Compound & Space group & Case & Functional & Remark & Result & experiment \\
\hline
ZnAgPd2 & Fm-3m & - & DFT (PBEsol) & - & resistivity at 300 K 3.3 μΩ cm & - \\
PbBr2 & P3m1 & - & r2SCAN+rVV10 & - & lowest optical phonon at the zone centre (negative if imaginary) 15.59 cm⁻¹ & - \\
PbIn2GeTe2 & Cm & - & rVV10 & - & bulk modulus 27 GPa & - \\
TiCd2O4 & C2/m & - & MACE-MPA-0+D3(BJ) (machine-learned potential) & - & bulk modulus 131 GPa & - \\
Ta2ZnAl & Amm2 & +2% biaxial strain in the (001) plane & HSEsol & - & calculated band gap 0.00 eV & - \\
RuNiLaSi2 & I-4m2 & with the lattice vectors of LaNiRuGe2 & DFT (PBEsol) & - & resistivity at 300 K 23.9 μΩ cm & - \\
PtFeSrP2 & I-4m2 & - & vdW-DF3-opt2 & - & calculated band gap 0.00 eV & - \\
PdCaP & P6_3/mmc & - & HSE06 hybrid DFT & - & volume 20.0 Å³/atom & - \\
open-framework Si (Si24) & - & ε_biax = +1% in the (010) plane, all other strains zero & DFT-LDA & - & lowest optical phonon at the zone centre (negative if imaginary) 57.79 cm⁻¹ & - \\
beta-NaFeO2-type ZnGeN2 & - & - & DFT (PBEsol) & without LO-TO splitting & highest zone-center phonon 761 cm-1 & highest zone-centre phonon 785.9 cm⁻¹ (single crystal, polarized micro-Raman) \\
8H-SiC & - & under 5 GPa pressure & r2SCAN meta-GGA & - & calculated band gap 2.14 eV & SiC (8-layer polytype, P63mc) at ambient pressure: band gap 2.8 eV (optical) \\
ZnCdMgO3 & P6_3mc & - & r2SCAN+rVV10 & - & hole mass (harmonic mean over directions) 0.921 m_e & - \\